SG4 gives Al4 Ga2 Pd3 Ru3 (C2/m) (remark: doubtful: it includes the strain energy of another functional's geometry) an enthalpy of mixing ΔH_mix from the P4/mmm end members RuPdGa2 and RuPdAl2 of -1.011 meV atom⁻¹.

DFT-PBEsol gives bismuth at the antimony position (Bi_Sb) in A15 V3Sb (Pm-3n) (1/8 substitution) a DOS near EF (about ±0.4 eV) of 0.830 states/eV per atom.

DFT-PBEsol gives a (100) surface slab of Ba1 In1 Sn1 Zn2 (ca. 9 Å thick, in the ordered crystal's own setting) (remark: doubtful) a DOS near EF (about ±0.2 eV) of 0.408 states/eV per atom.

DFT-PBEsol predicts that gallium at the aluminum position (GaAl) (site 3 of 3) in Al12 Sr1 (C2/m) (1/24 substitution) has a substitutional energy of -0.10 eV.

optB86b-vdW predicts that the (110) surface of Hf2NbCN2 (I4mm) (11.2 Å film) has an electron work function of 3.09 eV.

optB88-vdW gives the (10-11) surface plane of Pt3 Ru2 (R-3m) (7.0 Å thick film) (remark: doubtful: it includes the strain energy of another functional's geometry) a surface formation energy of 2.52 J m-2.

DFT-PBEsol predicts that Pd6 Y1 Zn5 (Cmmm) has a wavenumber of the lowest-lying optical phonon at the Brillouin zone centre (negative if imaginary) of 83.27 cm^-1.

TM gives the (10-10) surface plane of Cr1 Fe3 Sb4 (P-3m1) (6.8 Å thick film) (remark: doubtful: it includes the strain energy of another functional's geometry) a surface formation energy of 1.50 J m-2.

DFT-PBEsol predicts that Mo4 Sc3 (I4/mmm) has a DOS near EF (about ±0.2 eV) of 0.982 states/eV per atom.

DFT-HSE06 gives the (100) surface plane of Ba1 Ni3 P2 (C2/m) (6.6 Å thick film) a DOS near EF (about ±0.2 eV) of 0.457 states/eV per atom.

DFT-PBEsol gives Ag1 Ba1 Lu1 S3 (Cmcm) a threshold energy for strong absorption (10 per micrometer) of 3.074 eV, a reflectivity at 589 nm of 25.76 %, a real part of the complex refractive index at 589 nm of 3.060, an imaginary part of the refractive index at 589 nm of 0.055, a real part of the complex refractive index at 193 nm of 1.961 and an imaginary part of the refractive index at 193 nm of 1.657.

MVS predicts that Al3 Ga1 La2 Pt4 (P-4m2) has a DOS near EF (about ±0.4 eV) of 0.671 states/eV per atom.

revTPSS gives Hf1 Nb1 Se3 Te1 (Pm) a DOS near EF (about ±0.4 eV) of 0.490 states/eV per atom.

DFT (LDA) predicts that As3 Fe4 Nb2 P1 Zr2 (Pm) (remark: doubtful: it includes the strain energy of another functional's geometry) has an enthalpy of formation of -0.87 eV/atom.

DFT-PBEsol gives a neutral niobium antisite on the gallium site (NbGa) in Ga1 Nb6 Pd1 (Pm-3) (32-atom simulation cell) a DOS near EF (about ±0.4 eV) of 1.116 states/eV per atom.

HISS predicts that the (110) surface of Sr3Mg2Al4 (C2/m) (8.8 Å film) has an electron work function of 3.03 eV.

DFT-r2SCAN gives the (100) surface plane of Ir5 Rh4 (I4/mmm) (8.1 Å thick film) a surface formation energy of 2.78 J m-2.

DFT-PBEsol gives the (11-20) surface plane of Cr1 Ru3 (P-6m2) (8.0 Å thick film) an electron work function of 4.47 eV.

HSE12s predicts that RuNiSi (Pnma) has a DOS near EF (about ±0.4 eV) of 0.505 states/eV per atom.

r2SCAN+SOC gives the (010) surface of La6PS5 (C2/m) (6.2 Å film) (remark: doubtful: it includes the strain energy of another functional's geometry) a surface formation energy of 1.01 J m-2.

HSE06+D3 gives an atomically thin sheet of Ge1 Se10 Sn4 (C2/m) (2 ML) an electron affinity of 5.27 eV.

r2SCAN+rVV10 predicts that the (11-20) surface plane of Ca1 H1 P1 Zn1 (P63mc) (9.9 Å thick film) has an ionization energy of 4.26 eV.

DFT-PBEsol predicts that the (100) surface plane of Al2 B2 Co3 (Cmmm) (5.8 Å thick film) (remark: doubtful: the cells may differ in a second way, such as a distortion that only some of them made, so their differences needn't come from the stated change) has a DOS near EF (about ±0.2 eV) of 0.757 states/eV per atom and a degree of spin polarisation around EF of -21.96 %.

DFT-r2SCAN predicts that HfZr3N2 (Amm2) has an enthalpy of formation of -1.38 eV/atom.

DFT-HSE06 gives a sheet of MnTe2S6 (C2/m) (2 layers) an electron affinity of 5.71 eV.

DFT-r2SCAN predicts that Au1 Pt4 Zn3 (Fmm2) has a volume of 15.0 Å³ per atom.

When TiPt (Pm-3m) is measured, the volume is 16.26 Å³/atom (diffraction). DFT-PBEsol gives B19 TiPt (Pmma) a volume of 15.1 Å³ per atom.

vdW-DF2 gives Ba3Mg2In7 (C2/m) a DOS near EF (about ±0.4 eV) of 0.486 states/eV per atom.

AM05 predicts that the (010) surface plane of Ba1 Cu1 La1 S3 (P21/m) (6.1 Å thick film) has an ionization energy of 3.60 eV.

DFT-PBEsol gives the (100) surface of CaMnIrGe2 (I-4m2) (6.0 Å film) a DOS near EF (about ±0.2 eV) of 0.477 states/eV per atom, a degree of spin polarisation around EF of -0.28 % and a maximum atom-resolved spin moment of 3.185 μB.

DFT-HSE06 predicts that a neutral vacancy on the gallium sublattice (VGa) (5-fold site) in Ga3 La2 Pt4 Si1 (C222) (30-atom simulation cell) has a DOS near EF (about ±0.4 eV) of 0.402 states/eV per atom.

DFT-r2SCAN predicts that the (100) surface plane of Ag1 Al1 Hg2 S4 (I-42m) (5.8 Å thick film) has a computed E_gap of 2.38 eV.